## tetragonal Nb7Pt [I4/mmm]
MS1 results
density of states within about 0.2 eV of the Fermi energy: 0.757 states/eV per atom

## tetragonal ordered Hf1.5Ti0.5Pd [P4mm], (001) plane strained biaxially by -0.8%
DFT-PBEsol results
density of states within about 0.2 eV of the Fermi energy: 0.675 states/eV per atom
total energy per atom referenced to zero strain: 0.761 meV atom⁻¹
mean biaxial stress (tension positive): -0.887 GPa

## tetragonal Ge2MgPtSr [I-4m2], (001) plane strained biaxially by +2.25%
WC results
density of states within about 0.2 eV of the Fermi energy: 0.372 states/eV per atom

## cubic AgCCo3 [Pm-3m]
DFT (LDA) results
density of states within about 0.2 eV of the Fermi energy: 1.355 states/eV per atom
spin polarisation near the Fermi level: -77.43 %
max. atomic spin moment ms: 0.712 μ_B

## tetragonal AlCuNi2 [P4/mmm]
DFT-PBEsol results
density of states within about 0.2 eV of the Fermi energy: 0.262 states/eV per atom
avg. Fermi velocity vF: 4.327 10⁵ m/s
Hill shear modulus: 90.50 GPa
Young's modulus E in the Hill approximation: 234.2 GPa
elastic modulus C11: 276.6 GPa
elastic modulus C12: 125.0 GPa

## trigonal ordered NbS0.5Se1.5 [P3m1]
HISS results
density of states within about 0.2 eV of the Fermi energy: 0.747 states/eV per atom

## orthorhombic C4HfTa3 [Cmmm]
DFT-PBEsol results
density of states within about 0.2 eV of the Fermi energy: 0.297 states/eV per atom
Hill shear modulus: 225.1 GPa
Young's modulus E in the Hill approximation: 547.4 GPa
Poisson's ratio (Voigt–Reuss–Hill average): 0.216
polycrystalline longitudinal sound velocity: 6.604 km/s
transverse sound velocity vt of the polycrystalline aggregate: 3.976 km/s

## cubic Pd7Ti [Fm-3m]
HISS results
density of states within about 0.2 eV of the Fermi energy: 0.498 states/eV per atom
Hill shear modulus: 71.63 GPa
Young's modulus E in the Hill approximation: 190.6 GPa
elastic modulus C11: 240.8 GPa
elastic modulus C12: 160.0 GPa
elastic modulus C44: 105.1 GPa

## trigonal HfSn2Te6 [P-3m1], (0001) plane strained biaxially by +1%
r2SCAN+SOC results
density of states within about 0.2 eV of the Fermi energy: 0.233 states/eV per atom

## trigonal S2SnTe2Zr [P3m1], uniaxially strained by -1.5% along [11-20]
rVV10 results
density of states within about 0.2 eV of the Fermi energy: 0.286 states/eV per atom
total energy per atom referenced to zero strain: 1.398 meV atom⁻¹
longitudinal stress in uniaxial tension (+) or compression (−): -0.917 GPa

## tetragonal GaInTiZr [P4mm]
DFT-HSE06 results
density of states within about 0.2 eV of the Fermi energy: 0.454 states/eV per atom
avg. Fermi velocity vF: 4.999 10⁵ m/s

## tetragonal C4HfNb2V [I4/mmm]
DFT-HSE06 results
density of states within about 0.2 eV of the Fermi energy: 0.306 states/eV per atom

## tetragonal Co2Ge2Y [I4/mmm], (001) plane strained biaxially by +3%
DFT-PBEsol results
density of states within about 0.2 eV of the Fermi energy: 0.916 states/eV per atom
total energy per atom referenced to zero strain: 16.94 meV atom⁻¹
mean biaxial stress (tension positive): 5.685 GPa

## orthorhombic Si2Zr [Cmmm]
HSE12s results
density of states within about 0.2 eV of the Fermi energy: 0.261 states/eV per atom

## monoclinic NbO4Rb4 [C2/m]
r2SCAN+rVV10 results
density of states within about 0.2 eV of the Fermi energy: 0.570 states/eV per atom

## MnPd2In [Fm-3m], -1.5% biaxial strain in the (001) plane
LAK results
density of states within about 0.2 eV of the Fermi energy: 0.403 states/eV per atom
avg. Fermi velocity vF: 8.604 10⁵ m/s
spin polarisation near the Fermi level: -17.87 %
max. atomic spin moment ms: 4.187 μ_B
experiment: unstrained MnPd2In (Fm-3m): ordered moment = 4.3 μB (powder, for Mn, neutron diffraction)